Compound & Space group & System & Method & Atomic volume [Å³ per atom] & observed \\
\hline
CoZrN2Cl & F222 & +1.2% biaxial strain in the (001) plane & DFT-PBEsol & 15 & - \\
CdAg & Pm-3m & - & DFT-PBE & 19 & volume = 18.46 Å³/atom (diffraction) \\
CdCrF4 & I4/mcm & - & PET-OMat-S (machine-learned potential) & 13 & - \\
Na5AuO2S & P4/mmm & -0.8% biaxial strain in the (001) plane & DFT-PBE & 20 & - \\
ZrSn3S8 & R-3m & +2.4% uniaxial strain along [0001] & DFT-PBEsol & 23 & - \\
Sr2HfTiO6 & P4mm & - & SevenNet-l3i5 (machine-learned potential) & 13 & - \\
PbSnAs2 & R3m & - & PET-MAD-S 1.6 (machine-learned potential) & 35 & - \\
KBaTiBiO6 & F-43m & at 12 GPa & DFT-PBE & 13 & - \\
cubic perovskite SrNbO3 & Pm-3m & - & TPSS & 14 & SrNbO3 (Pnma): volume = 13.07 Å³/atom (diffraction) \\
Cd4S3Se & P3m1 & - & Stillinger-Weber (force field) & 26 & - \\
Na2MnNiO4 & I-4m2 & - & PET-OMat-S (machine-learned potential) & 11 & - \\
NbTaMo2 & Fm-3m & - & DFT-PBEsol & 16 & - \\
HfTiS4 & P-3m1 & +1% biaxial strain in the (0001) plane & optB88-vdW & 21 & - \\
hcp niobium & P63/mmc & - & DFT-r2SCAN & 19 & Nb (Im-3m): volume = 18.56 Å³/atom (diffraction) \\
Cd7ZnS4Te4 & R3m & +3% uniaxial strain along [0001] & Stillinger-Weber (force field) & 29 & - \\
K2MgSnF6 & Fm-3m & at 5 GPa & DFT-PBE & 16 & - \\